Relaxed structures from a DFT study of interstitial Ni in HfSiO4 (I41/amd)

They can include metastable forms and reference structures, such as a clean host or a free molecule. Learned potentials proposed many of the starting structures, and made any amorphous part.

A periodic cell (Hf42NiO168Si42, charge +2, atomic moments summing to 1.9 μB), relaxed in r2SCAN:
253
Lattice="-13.1625 0 5.9708 -6.5812 -13.1625 0 3.2906 3.2906 14.927" pbc="T T T"
O -4.51 -8.234 0.347
Si -3.293 -4.924 0.748
O -6.685 -10.268 1.132
O -6.816 -12.723 1.182
O -9.862 -12.73 1.829
O -3.29 -6.138 1.83
O -3.299 -3.708 1.83
Si -6.716 -11.43 2.236
Si -6.587 -4.921 2.251
Hf -3.335 -1.644 2.255
O -5.368 -8.235 2.65
O -1.215 -1.682 2.636
O -7.802 -8.222 2.663
O -5.383 -1.634 2.665
O -11.952 -11.52 3.317
O -7.802 -4.924 3.332
O -5.369 -4.93 3.329
O -7.813 -11.44 3.391
Hf -9.903 -11.504 3.747
Si -6.58 -8.229 3.737
Hf -9.875 -4.937 3.743
Hf -3.296 -4.926 3.74
Si -6.6 -1.645 3.74
O -3.298 -7.002 4.148
O -3.293 -2.851 4.144
O -3.278 -0.421 4.145
O -9.884 -9.442 4.15
O -9.879 -7.007 4.153
O -9.92 -2.846 4.18
O -13.158 -9.451 4.812
O -6.545 -9.468 4.797
O -13.168 -7.023 4.812
O -6.583 -7.019 4.822
O -6.583 -2.858 4.823
O -6.601 -0.427 4.821
O -0.023 -0.395 4.795
Hf -13.141 -11.514 5.216
Si -9.876 -8.226 5.23
Hf -13.168 -4.978 5.21
Hf -6.579 -4.939 5.231
Si -9.868 -1.619 5.237
Si -3.277 -1.638 5.227
Hf -6.625 -11.511 5.289
O -11.093 -11.523 5.645
O -15.227 -11.443 5.572
O -11.098 -4.941 5.648
O -8.659 -4.938 5.645
O -4.506 -4.931 5.642
O -2.074 -4.925 5.637
O -8.668 -11.519 5.667
O -17.721 -11.637 5.888
O -15.24 -8.226 6.303
O -11.091 -8.23 6.311
O -8.653 -8.239 6.303
O -4.516 -8.214 6.314
O -8.662 -1.686 6.329
O -4.494 -1.636 6.302
O -2.057 -1.645 6.299
O -11.117 -1.521 6.324
Si -9.887 -11.523 6.739
Si -16.324 -11.431 6.727
Hf -13.163 -8.236 6.724
Hf -6.583 -8.214 6.728
Si -9.876 -4.963 6.718
Si -3.289 -4.932 6.722
Hf -13.319 -1.759 6.664
Hf -6.542 -1.652 6.712
O -13.172 -10.31 7.134
O -6.588 -10.304 7.138
O -13.168 -6.162 7.128
O -6.585 -6.149 7.135
O -13.157 -3.737 7.136
O -6.575 -3.718 7.136
O -6.599 0.424 7.137
O 0 0.436 7.138
Ni -11.52 0.127 7.465
O -16.356 -10.269 7.831
O -9.884 -10.305 7.808
O -9.872 -6.165 7.806
O -3.292 -6.148 7.804
O -9.884 -3.738 7.8
O -3.286 -3.715 7.8
O -9.643 0.438 7.779
O -3.296 0.421 7.808
Si -13.149 -11.522 8.219
Hf -16.45 -8.185 8.219
Hf -9.876 -8.24 8.214
Hf -3.296 -8.217 8.216
Si -13.164 -4.961 8.218
Si -6.58 -4.935 8.218
Hf -3.267 -1.649 8.22
Si -0.006 1.647 8.228
Hf -9.72 -1.759 8.272
O -14.381 -8.219 8.628
O -11.95 -8.232 8.626
O -7.799 -8.228 8.625
O -5.366 -8.223 8.632
O -7.736 -1.675 8.642
O -5.331 -1.641 8.625
O -1.201 -1.644 8.622
O -11.923 -1.521 8.611
O -18.476 -11.639 9.034
O -14.357 -11.511 9.317
O -11.938 -11.522 9.296
O -14.381 -4.934 9.291
O -11.941 -4.941 9.287
O -7.803 -4.927 9.291
O -5.366 -4.937 9.298
O -1.223 1.645 9.299
O 1.211 1.651 9.3
Hf -16.385 -11.48 9.741
Si -13.165 -8.225 9.708
Si -6.585 -8.225 9.708
Hf -9.869 -4.977 9.723
Hf -3.291 -4.93 9.706
Si -13.171 -1.616 9.699
Si -6.518 -1.647 9.727
Si 0.012 -1.643 9.706
Hf -3.293 1.639 9.716
O -16.468 -9.433 10.131
O -9.876 -9.449 10.121
O -9.877 -7.022 10.121
O -3.268 -7.007 10.132
O -9.845 -2.864 10.122
O -3.282 -2.861 10.122
O -9.839 -0.434 10.097
O -3.279 -0.431 10.126
O -13.169 -9.44 10.789
O -6.585 -9.44 10.789
O -13.164 -7.005 10.784
O -6.588 -7.009 10.789
O -6.552 -2.862 10.797
O -13.121 -2.844 10.756
O -6.561 -0.424 10.79
O 0.008 -0.428 10.785
Hf -13.147 -11.511 11.213
Si -16.463 -8.21 11.207
Si -9.883 -8.237 11.201
Si -3.272 -8.224 11.207
Hf -13.163 -4.936 11.194
Hf -6.578 -4.935 11.204
Si -9.858 -1.634 11.204
Si -3.284 -1.646 11.204
Hf -0.014 1.646 11.199
O -17.681 -11.517 11.56
O -15.252 -11.506 11.614
O -11.086 -4.934 11.604
O -8.657 -4.941 11.61
O -4.506 -4.93 11.614
O -2.071 -4.924 11.609
O -4.511 1.646 11.614
O -2.082 1.648 11.616
O 2.062 1.652 11.613
O -15.244 -8.218 12.28
O -11.099 -8.228 12.278
O -8.667 -8.227 12.279
O -4.502 -8.22 12.279
O -11.087 -1.63 12.262
O -8.646 -1.636 12.281
O -4.501 -1.642 12.285
O -2.07 -1.647 12.285
Si -16.483 -11.511 12.685
Hf -13.17 -8.22 12.686
Hf -6.609 -8.219 12.68
Si -9.873 -4.933 12.692
Si -3.287 -4.919 12.686
Hf -13.152 -1.65 12.694
Hf -6.57 -1.644 12.704
Hf -0.005 -1.65 12.69
Si -3.298 1.649 12.696
O -13.174 -10.297 13.106
O -6.606 -10.296 13.105
O -13.165 -6.145 13.098
O -6.584 -6.149 13.105
O -13.159 -3.715 13.091
O -6.587 -3.716 13.107
O -6.592 0.435 13.105
O -0.032 0.428 13.098
O -16.486 -10.295 13.764
O -9.891 -10.297 13.772
O -9.879 -6.147 13.771
O -3.282 -6.143 13.761
O -9.874 -3.711 13.765
O -3.289 -3.712 13.777
O -9.899 0.434 13.76
O -3.302 0.434 13.776
Hf -9.885 -8.222 14.178
Hf -3.368 -8.189 14.15
Si -13.163 -4.93 14.178
Si -6.587 -4.931 14.186
Hf -9.865 -1.643 14.186
Hf -3.291 -1.633 14.187
Si -6.599 1.65 14.186
Si -0.068 1.644 14.168
O -14.385 -8.225 14.592
O -11.953 -8.222 14.594
O -7.816 -8.226 14.596
O -5.397 -8.216 14.575
O -11.939 -1.643 14.589
O -7.797 -1.634 14.604
O -5.366 -1.636 14.605
O -1.217 -1.641 14.598
O -14.377 -4.929 15.261
O -11.95 -4.929 15.261
O -7.801 -4.933 15.267
O -5.37 -4.923 15.265
O -7.815 1.647 15.268
O -5.389 1.649 15.272
O 1.151 1.619 15.252
O -1.256 1.655 15.27
Si -13.169 -8.224 15.665
Si -6.605 -8.222 15.674
Hf -9.875 -4.932 15.672
Hf -3.301 -4.893 15.674
Si -6.582 -1.638 15.685
Hf -9.884 1.649 15.676
Hf -3.32 1.65 15.677
O -16.436 -9.441 16.101
O -9.878 -9.444 16.084
O -9.87 -7.005 16.082
O -9.873 -2.858 16.087
O -3.295 -2.847 16.097
O -9.872 -0.422 16.092
O -3.298 -0.417 16.097
O -13.174 -9.437 16.755
O -13.168 -7.013 16.755
O -6.582 -7.011 16.759
O -13.157 -2.859 16.755
O -6.584 -2.853 16.765
O -6.588 -0.423 16.772
Si -9.87 -8.224 17.151
Hf -13.167 -4.925 17.162
Hf -6.588 -4.926 17.17
Si -9.874 -1.644 17.167
Hf -6.596 1.643 17.17
O -11.099 -4.95 17.585
O -8.661 -4.937 17.579
O -4.53 1.645 17.594
O -8.661 1.66 17.599
O -11.086 -8.228 18.225
O -11.09 -1.652 18.25
O -15.236 -8.231 18.302
O -8.662 -1.644 18.255
Hf -13.132 -8.221 18.603
Si -9.877 -4.947 18.655
Si -9.887 1.655 18.66
O -13.207 -6.178 19.097
O -13.165 -3.729 19.071
O -6.563 2.894 19.097
O -9.902 0.425 19.741
O -9.909 2.855 19.766
Si -13.172 -4.939 20.155
O -11.944 -1.634 20.57

A periodic cell (Hf42NiO168Si42), relaxed in r2SCAN:
253
Lattice="-13.1625 0 5.9708 -6.5812 -13.1625 0 3.2906 3.2906 14.927" pbc="T T T"
O -4.507 -8.226 0.332
Si -3.294 -4.959 0.745
O -6.579 -10.283 1.143
O -6.44 -12.72 1.161
Ni -8.266 -12.992 1.538
O -10.088 -12.731 1.844
O -3.289 -6.173 1.825
O -3.315 -3.759 1.844
Si -6.583 -4.931 2.242
Si -6.624 -11.46 2.267
Hf -3.347 -1.719 2.269
O -7.796 -8.224 2.661
O -5.364 -8.223 2.654
O -5.393 -1.664 2.661
O -1.214 -1.727 2.651
O -11.958 -11.495 3.344
O -7.801 -4.928 3.319
O -5.368 -4.937 3.323
O -7.768 -11.311 3.448
Si -6.576 -8.213 3.739
Hf -3.294 -4.954 3.74
Hf -9.871 -4.936 3.73
Si -6.605 -1.646 3.741
Hf -9.887 -11.498 3.761
O -9.869 -7.005 4.147
O -3.289 -7.015 4.148
O -9.868 -2.862 4.141
O -3.277 -0.434 4.147
O -9.89 -9.434 4.159
O -3.31 -2.871 4.159
O -13.165 -9.443 4.815
O -6.543 -9.406 4.847
O -13.162 -7.013 4.81
O -6.584 -6.991 4.812
O -6.594 -2.86 4.819
O -6.588 -0.426 4.814
O -0.017 -0.421 4.791
Hf -13.168 -11.514 5.229
Hf -6.577 -11.493 5.243
Si -9.875 -8.216 5.233
Hf -13.161 -4.952 5.218
Hf -6.584 -4.932 5.229
Si -9.858 -1.646 5.219
Si -3.289 -1.644 5.232
O -17.664 -11.507 5.624
O -15.237 -11.518 5.638
O -11.091 -11.515 5.646
O -11.087 -4.942 5.636
O -8.656 -4.932 5.639
O -4.507 -4.939 5.641
O -2.074 -4.935 5.637
O -8.662 -11.527 5.67
O -15.237 -8.235 6.305
O -11.09 -8.219 6.312
O -8.655 -8.222 6.309
O -4.498 -8.218 6.313
O -11.072 -1.657 6.298
O -8.647 -1.643 6.303
O -4.507 -1.639 6.309
O -2.073 -1.65 6.309
Si -16.457 -11.518 6.714
Si -9.881 -11.518 6.736
Hf -13.163 -8.235 6.719
Hf -6.576 -8.219 6.721
Si -9.872 -4.936 6.718
Si -3.289 -4.934 6.718
Hf -13.124 -1.714 6.69
Hf -6.578 -1.642 6.723
O -13.164 -10.303 7.135
O -6.582 -10.299 7.141
O -13.166 -6.169 7.133
O -6.581 -6.147 7.133
O -13.14 -3.752 7.117
O -6.578 -3.715 7.133
O -6.581 0.429 7.135
O 0 0.428 7.136
O -16.46 -10.304 7.795
O -9.881 -10.298 7.809
O -9.872 -6.15 7.8
O -3.286 -6.149 7.797
O -9.873 -3.719 7.797
O -3.291 -3.717 7.797
O -9.879 0.426 7.791
O -3.305 0.428 7.812
Si -13.167 -11.519 8.216
Hf -16.454 -8.237 8.211
Hf -9.871 -8.224 8.214
Hf -3.283 -8.225 8.204
Si -13.162 -4.955 8.213
Si -6.579 -4.931 8.212
Hf -9.867 -1.645 8.21
Hf -3.289 -1.644 8.219
Si -0.003 1.643 8.217
O -14.38 -8.233 8.626
O -11.946 -8.229 8.627
O -7.796 -8.226 8.623
O -5.36 -8.224 8.624
O -11.944 -1.662 8.616
O -7.797 -1.642 8.625
O -5.363 -1.643 8.626
O -1.216 -1.645 8.623
O -18.537 -11.499 9.291
O -14.386 -11.517 9.29
O -11.951 -11.515 9.297
O -14.381 -4.938 9.287
O -11.947 -4.943 9.293
O -7.797 -4.929 9.289
O -5.363 -4.932 9.29
O -1.221 1.643 9.294
O 1.215 1.645 9.293
Hf -16.465 -11.517 9.7
Hf -9.876 -11.513 9.71
Si -13.163 -8.228 9.705
Si -6.578 -8.228 9.701
Hf -9.871 -4.934 9.704
Hf -3.287 -4.931 9.7
Si -13.153 -1.656 9.704
Si -6.58 -1.64 9.704
Si 0.002 -1.644 9.701
O -16.454 -9.446 10.119
O -9.871 -9.439 10.12
O -9.87 -7.007 10.117
O -3.275 -7.006 10.104
O -9.872 -2.859 10.114
O -3.291 -2.857 10.115
O -9.875 -0.428 10.111
O -3.29 -0.425 10.122
O -13.162 -9.443 10.786
O -6.581 -9.444 10.781
O -13.163 -7.01 10.783
O -6.58 -7.006 10.774
O -13.15 -2.863 10.792
O -6.582 -2.855 10.783
O -6.582 -0.424 10.783
O 0.002 -0.428 10.779
Hf -13.166 -11.514 11.196
Si -16.45 -8.231 11.199
Si -9.872 -8.222 11.199
Si -3.278 -8.226 11.176
Hf -13.161 -4.938 11.2
Hf -6.584 -4.927 11.195
Si -9.873 -1.643 11.194
Si -3.291 -1.643 11.198
Hf -0.004 1.647 11.196
O -17.664 -11.519 11.606
O -15.235 -11.521 11.609
O -11.09 -4.936 11.61
O -8.661 -4.923 11.601
O -4.505 -4.928 11.604
O -2.069 -4.922 11.601
O 2.072 1.642 11.607
O -4.508 1.651 11.612
O -2.076 1.656 11.614
O -4.497 -8.231 12.24
O -15.231 -8.229 12.276
O -11.087 -8.224 12.278
O -8.658 -8.221 12.28
O -11.089 -1.639 12.272
O -8.657 -1.64 12.274
O -4.508 -1.641 12.276
O -2.075 -1.644 12.276
Hf -13.155 -8.224 12.691
Hf -6.581 -8.204 12.675
Si -9.871 -4.932 12.687
Si -3.285 -4.919 12.679
Hf -0.002 -1.65 12.682
Hf -13.161 -1.641 12.69
Hf -6.581 -1.638 12.689
Si -9.87 1.644 12.687
Si -3.292 1.652 12.692
O -13.163 -10.298 13.103
O -6.564 -10.298 13.123
O -13.16 -6.15 13.101
O -6.614 -6.115 13.067
O -13.161 -3.716 13.103
O -6.578 -3.699 13.104
O -6.584 0.433 13.102
O -0.021 0.424 13.086
O -16.453 -10.301 13.764
O -9.869 -10.297 13.775
O -9.866 -6.148 13.768
O -3.268 -6.139 13.751
O -9.871 -3.716 13.766
O -3.291 -3.71 13.766
O -9.872 0.429 13.769
O -3.296 0.433 13.769
Hf -3.277 -8.2 14.143
Hf -9.849 -8.221 14.188
Si -13.159 -4.933 14.18
Si -6.584 -4.923 14.175
Hf -9.872 -1.644 14.18
Hf -3.294 -1.64 14.181
Si -6.584 1.648 14.181
Si -0.012 1.626 14.179
O -5.379 -8.025 14.458
O -14.369 -8.224 14.589
O -11.934 -8.224 14.596
O -7.77 -8.214 14.591
O -1.217 -1.653 14.592
O -11.944 -1.646 14.592
O -7.799 -1.641 14.594
O -5.365 -1.637 14.596
O -14.375 -4.933 15.259
O -11.943 -4.935 15.26
O -7.795 -4.931 15.261
O -5.363 -4.935 15.252
O 1.211 1.534 15.254
O -7.801 1.646 15.26
O -5.367 1.648 15.259
O -1.224 1.62 15.266
Si -13.153 -8.224 15.671
Si -6.516 -8.195 15.651
Hf -9.868 -4.935 15.673
Hf -3.289 -4.927 15.67
Si -6.583 -1.641 15.673
Hf -9.875 1.645 15.668
Hf -3.299 1.649 15.676
O -16.437 -9.444 16.072
O -9.861 -9.442 16.096
O -9.859 -7.008 16.089
O -9.872 -2.862 16.085
O -3.291 -2.857 16.089
O -9.871 -0.428 16.088
O -3.293 -0.426 16.087
O -13.162 -9.44 16.751
O -13.159 -7.008 16.751
O -6.576 -7.002 16.767
O -13.16 -2.86 16.752
O -6.579 -2.859 16.752
O -6.588 -0.425 16.753
Si -9.866 -8.221 17.172
Hf -13.159 -4.935 17.165
Hf -6.579 -4.935 17.169
Si -9.872 -1.646 17.165
Hf -6.588 1.649 17.162
O -11.086 -4.938 17.578
O -8.653 -4.934 17.58
O -4.523 1.65 17.582
O -8.659 1.658 17.579
O -15.232 -8.224 18.238
O -11.09 -8.224 18.245
O -8.655 -1.651 18.244
O -11.088 -1.646 18.246
Hf -13.156 -8.223 18.655
Si -9.87 -4.94 18.658
Si -9.876 1.651 18.656
O -13.161 -6.152 19.068
O -13.16 -3.721 19.073
O -6.58 2.864 19.071
O -9.853 0.422 19.728
O -9.893 2.86 19.746
Si -13.162 -4.938 20.151
O -11.946 -1.649 20.567

A periodic cell (Hf42NiO168Si42, charge -2), relaxed in r2SCAN with forces of up to 0.12 eV/Å left:
253
Lattice="-13.1625 0 5.9708 -6.5812 -13.1625 0 3.2906 3.2906 14.927" pbc="T T T"
O -4.513 -8.231 0.344
Si -3.29 -4.939 0.743
O -7.265 -12.618 0.871
O -6.534 -10.353 1.168
O -9.9 -12.725 1.785
O -3.286 -6.156 1.821
O -3.307 -3.726 1.823
Si -6.525 -11.732 2.201
Si -6.575 -4.952 2.23
Hf -3.255 -1.639 2.219
O -7.805 -8.231 2.647
O -1.215 -1.722 2.646
O -5.355 -1.639 2.643
O -5.365 -8.229 2.681
O -11.955 -11.513 3.319
O -7.786 -11.537 3.326
O -7.793 -4.933 3.307
O -5.36 -4.934 3.313
O -5.394 -11.145 3.525
Hf -9.824 -11.522 3.71
Si -6.598 -8.219 3.74
Hf -9.865 -4.944 3.723
Hf -3.285 -4.92 3.721
Si -6.565 -1.64 3.726
O -9.878 -9.443 4.143
O -9.877 -7.018 4.143
O -9.848 -2.878 4.121
O -3.299 -2.862 4.145
O -3.274 -0.429 4.128
O -3.295 -6.988 4.15
O -13.179 -9.436 4.811
O -13.169 -7.003 4.819
O -6.582 -6.976 4.795
O -6.56 -2.858 4.803
O -6.58 -0.425 4.81
O -6.686 -9.365 4.885
O -0.017 -0.409 4.9
Hf -13.177 -11.509 5.223
Hf -6.582 -11.469 5.213
Si -9.886 -8.233 5.225
Hf -13.159 -4.902 5.238
Hf -6.57 -4.926 5.213
Si -9.862 -1.674 5.219
Si -3.281 -1.639 5.213
O -17.704 -11.546 5.615
O -11.11 -11.522 5.643
O -8.675 -11.499 5.639
O -8.642 -4.969 5.62
O -11.071 -4.948 5.636
O -4.502 -4.928 5.637
O -2.07 -4.918 5.632
O -15.272 -11.521 5.655
O -15.248 -8.23 6.307
O -11.108 -8.24 6.299
O -8.685 -8.208 6.322
O -4.515 -8.22 6.302
O -11.069 -1.728 6.29
O -8.623 -1.686 6.279
O -4.501 -1.63 6.292
O -2.087 -1.638 6.317
Si -16.513 -11.531 6.724
Si -9.889 -11.514 6.711
Hf -13.177 -8.208 6.719
Hf -6.604 -8.213 6.717
Si -9.85 -4.984 6.705
Si -3.284 -4.925 6.712
Hf -6.56 -1.634 6.711
Hf -13.188 -1.507 6.729
O -13.182 -10.289 7.129
O -13.16 -6.14 7.143
O -6.579 -6.141 7.127
O -13.187 -3.713 7.079
O -6.571 -3.711 7.128
O -6.595 0.438 7.133
O -6.586 -10.277 7.155
O 0 0.431 7.172
O -16.481 -10.316 7.809
O -9.885 -10.301 7.799
O -9.882 -6.189 7.791
O -3.289 -6.142 7.792
O -9.773 -3.795 7.801
O -3.287 -3.713 7.795
O -9.863 0.383 7.791
O -3.292 0.437 7.801
Si -13.189 -11.503 8.212
Si -6.582 -11.505 8.218
Hf -16.464 -8.234 8.217
Hf -9.889 -8.235 8.212
Hf -3.3 -8.218 8.214
Si -13.157 -4.888 8.193
Si -6.574 -4.928 8.207
Hf -9.78 -1.762 8.206
Hf -3.264 -1.638 8.202
Ni -11.754 -0.187 8.286
O -14.388 -8.206 8.619
O -11.958 -8.218 8.624
O -7.812 -8.218 8.625
O -5.371 -8.214 8.624
O -7.729 -1.644 8.614
O -5.321 -1.633 8.627
O -1.211 -1.646 8.63
O -11.751 -2.1 8.761
O -14.393 -11.499 9.301
O -11.958 -11.504 9.283
O -7.782 -4.95 9.296
O -14.372 -4.9 9.283
O -11.936 -4.913 9.277
O -5.356 -4.923 9.283
O -1.22 1.662 9.301
O 1.218 1.663 9.299
Si -13.078 -1.51 9.625
Hf -9.878 -11.515 9.702
Si -13.176 -8.193 9.705
Si -6.591 -8.22 9.697
Hf -9.863 -4.943 9.707
Hf -3.291 -4.927 9.699
Si -6.534 -1.633 9.707
Si 0.014 -1.642 9.694
Hf -16.52 -11.48 9.755
O -16.404 -9.414 10.132
O -9.888 -9.442 10.117
O -9.886 -7.01 10.118
O -3.306 -7.001 10.105
O -3.278 -2.858 10.119
O -9.844 -0.426 10.14
O -3.275 -0.42 10.12
O -9.7 -2.896 10.163
O -13.175 -9.415 10.783
O -6.598 -9.437 10.772
O -13.173 -6.975 10.778
O -6.591 -7 10.771
O -13.182 -2.779 10.781
O -6.553 -2.849 10.786
O -6.557 -0.415 10.783
O 0.01 -0.423 10.773
Hf -13.172 -11.495 11.183
Si -16.453 -8.198 11.203
Si -9.895 -8.225 11.194
Si -3.299 -8.219 11.189
Hf -6.589 -4.923 11.192
Hf -13.161 -4.846 11.169
Si -9.825 -1.651 11.202
Si -3.277 -1.64 11.195
Hf 0.001 1.656 11.193
O -15.229 -11.499 11.629
O -8.657 -4.959 11.614
O -11.088 -4.915 11.601
O -4.512 -4.929 11.605
O -2.081 -4.936 11.605
O -4.512 1.651 11.601
O -2.081 1.655 11.611
O 2.081 1.657 11.597
O -17.661 -11.537 11.676
O -4.532 -8.222 12.245
O -15.245 -8.199 12.291
O -11.11 -8.222 12.271
O -8.683 -8.223 12.272
O -11.051 -1.666 12.276
O -8.624 -1.62 12.302
O -4.495 -1.637 12.271
O -2.062 -1.641 12.272
Hf -13.175 -8.194 12.684
Hf -6.618 -8.192 12.668
Si -9.877 -4.937 12.688
Si -3.298 -4.925 12.689
Hf -13.154 -1.621 12.651
Hf -6.565 -1.629 12.694
Hf 0.009 -1.644 12.683
Si -9.852 1.644 12.719
Si -3.3 1.645 12.687
O -13.161 -10.281 13.098
O -6.583 -10.286 13.099
O -13.164 -6.137 13.103
O -6.638 -6.104 13.058
O -13.162 -3.704 13.094
O -6.578 -3.694 13.108
O -6.575 0.445 13.099
O -0.015 0.435 13.078
O -16.439 -10.292 13.784
O -9.893 -10.299 13.764
O -9.896 -6.152 13.769
O -3.309 -6.137 13.768
O -9.859 -3.723 13.77
O -3.287 -3.708 13.759
O -9.842 0.431 13.798
O -3.298 0.426 13.761
Hf -9.9 -8.229 14.185
Hf -3.394 -8.22 14.187
Si -13.163 -4.919 14.173
Si -6.59 -4.922 14.175
Hf -3.283 -1.659 14.187
Hf -9.864 -1.647 14.184
Si -0.02 1.647 14.167
Si -6.575 1.664 14.175
O -5.509 -8.008 14.467
O -14.392 -8.214 14.602
O -11.966 -8.217 14.594
O -7.866 -8.229 14.606
O -11.925 -1.646 14.599
O -7.79 -1.643 14.603
O -5.358 -1.639 14.591
O -1.215 -1.643 14.589
O -1.244 1.645 15.235
O 1.178 1.602 15.248
O -14.38 -4.923 15.257
O -11.95 -4.92 15.259
O -7.805 -4.935 15.258
O -5.374 -4.944 15.254
O -7.789 1.659 15.254
O -5.362 1.651 15.258
Si -6.612 -8.2 15.65
Si -13.175 -8.22 15.681
Hf -3.293 -5.022 15.693
Hf -9.878 -4.937 15.676
Si -6.571 -1.647 15.672
Hf -9.865 1.648 15.681
Hf -3.287 1.644 15.677
O -16.461 -9.435 16.08
O -9.903 -9.441 16.091
O -9.899 -7.006 16.095
O -9.864 -2.865 16.087
O -3.285 -2.881 16.086
O -9.868 -0.432 16.096
O -3.286 -0.439 16.08
O -6.572 -2.865 16.749
O -6.573 -0.429 16.744
O -13.166 -9.441 16.754
O -13.165 -6.999 16.752
O -6.601 -7.002 16.753
O -13.157 -2.857 16.752
Si -9.884 -8.226 17.176
Hf -13.167 -4.933 17.168
Hf -6.585 -4.941 17.165
Si -9.865 -1.651 17.171
Hf -6.568 1.645 17.159
O -8.643 1.634 17.549
O -11.095 -4.925 17.582
O -8.663 -4.932 17.582
O -4.495 1.642 17.577
O -15.235 -8.211 18.21
O -11.089 -1.656 18.238
O -8.642 -1.658 18.239
O -11.103 -8.224 18.258
Si -9.853 1.635 18.641
Hf -13.192 -8.236 18.676
Si -9.879 -4.925 18.664
O -13.174 -6.152 19.075
O -13.175 -3.723 19.073
O -6.575 2.841 19.069
O -9.865 0.404 19.679
O -9.819 2.862 19.689
Si -13.175 -4.938 20.155
O -11.956 -1.652 20.55
